DFT results

## Ti2Ru2CoCuAl2 (P-4m2, #115), P-4m2 order with 33% unlike pairs
SOGGA results
volume: 13.1 Å3/atom

## Na2ThF6 (Immm, #71)
DFT (r2SCAN) results
volume: 14.3 Å3/atom

## Cs2NaMnH6 (P-3m1, #164), spins parallel
DFT (PBEsol) results
volume: 18.5 Å3/atom

## Sr2Bi2O2Se3 (C2/m), at 2 GPa
DFT (PBEsol) results
volume: 23.1 Å3/atom
experiment: Sr2Bi2O2Se3 (P21/c) at ambient pressure: volume 24.33 Å³/atom (295 K, diffraction)

## MoCu3S4 (P-43m, #215)
DFT (r2SCAN) results
volume: 20.3 Å3/atom

## TaCo2 (Fd-3m), -0.75% biaxial strain in the (001) plane
DFT (r2SCAN) results
remark: doubtful
volume: 12.7 Å3/atom
experiment: unstrained TaCo2 (Fd-3m): volume 12.59 Å³/atom (diffraction)

## La5Sn2O12 (C2/m, #12)
r²SCAN+rVV10 results
volume: 15.7 Å3/atom

## Ag2ZnSiS4 (Pc, #7), +0.5% uniaxial strain along [001]
MACE-MPA-0 (machine-learned potential) results
volume: 21.5 Å3/atom

## SrMnIn3 (Pm-3m, #221)
hybrid DFT (HSE06) results
volume: 28.5 Å3/atom

## HfFe2Al (Pm-3m, #221)
PET-OMat-S (machine-learned potential) results
volume: 13.7 Å3/atom

## MoSe2 (P21/m, #11), -1.2% biaxial strain in the (001) plane
rev-vdW-DF2 results
volume: 21.1 Å3/atom

## Al3SbSeS2 (Cm, #8)
r²SCAN+rVV10 results
volume: 21.8 Å3/atom

## RhPtNiGa (F-43m)
DFT (PBEsol) results
volume: 13.1 Å3/atom

## Ir4CuAl3 (Pmmm, #47), at 1.5 GPa
DFT (PBEsol) results
volume: 13.1 Å3/atom

## Cr4AuGeC2 (P-6m2)
HISS results
volume: 11.0 Å3/atom

## Pd2Al3 (P63/mmc, #194)
DFT (r2SCAN) results
volume: 17.0 Å3/atom

## NbPd2 (Immm), at 3 GPa
hybrid DFT (HSE06) results
volume: 15.2 Å3/atom

## Ga4As3Sb (P-43m, #215)
DFT-LDA results
volume: 23.6 Å3/atom

## BiSbTe3 (R3m, #160)
DFT (PBEsol) results
remark: doubtful: it relaxed to a cell whose proportions differ from the given one's by over 8%
volume: 31.3 Å3/atom

## MgSnPAs (I212121, #24)
DFT (PBEsol) results
volume: 26.1 Å3/atom

## In2Al3N5 (C2/m, #12), +1% biaxial strain in the (001) plane
DFT (PBEsol) results
volume: 10.2 Å3/atom

## Ca2CrP3 (P-1, #2)
hybrid DFT (HSE06) results
volume: 20.3 Å3/atom

## PbZn5Se6 (P3m1, #156)
DFT (r2SCAN) results
volume: 24.9 Å3/atom

## CsMnCl3 (Pm-3m, #221), +3% biaxial strain in the (001) plane
PET-OMat-S (machine-learned potential) results
volume: 28.4 Å3/atom
experiment: unstrained CsMnCl3 (R3m): volume 28.11 Å³/atom (diffraction)

## La2Cu2O5 (Pbam, #55), +2.4% biaxial strain in the (001) plane
hybrid DFT (HSE06) results
volume: 12.8 Å3/atom
experiment: unstrained La2Cu2O5 (Pbam): volume 12.52 Å³/atom (296 K, diffraction)

## RuAg7 (I4/mmm, #139)
DFT (r2SCAN) results
volume: 17.0 Å3/atom

## AgAlO2 (I-42d)
MACE-MPA-0 (machine-learned potential) results
volume: 13.2 Å3/atom
experiment: AgAlO2 (P63/mmc): volume 11.09 Å³/atom (diffraction)

## L12 TiPd3 (Pm-3m, #221)
HSE12s results
volume: 14.6 Å3/atom
experiment: volume 13.94 Å³/atom (diffraction)

## Mn4Fe2AlGa (Pmmm, #47)
PET-OMat-S (machine-learned potential) results
volume: 12.3 Å3/atom

## AgGaTe2 (I-42d), at 0.5 GPa
DFT (r2SCAN) results
volume: 30.3 Å3/atom
experiment: AgGaTe2 (I-42d) at ambient pressure: volume 29.51 Å³/atom (diffraction)

## C6H8O4 (P1), +3.6% biaxial strain in the (010) plane
r²SCAN+D3(BJ) results
volume: 8.9 Å3/atom
experiment: unstrained C6H8O4 (P1): volume 9.21 Å³/atom (293 K, diffraction)

## SnSiAs2 (I-42d)
MS1 results
volume: 24.0 Å3/atom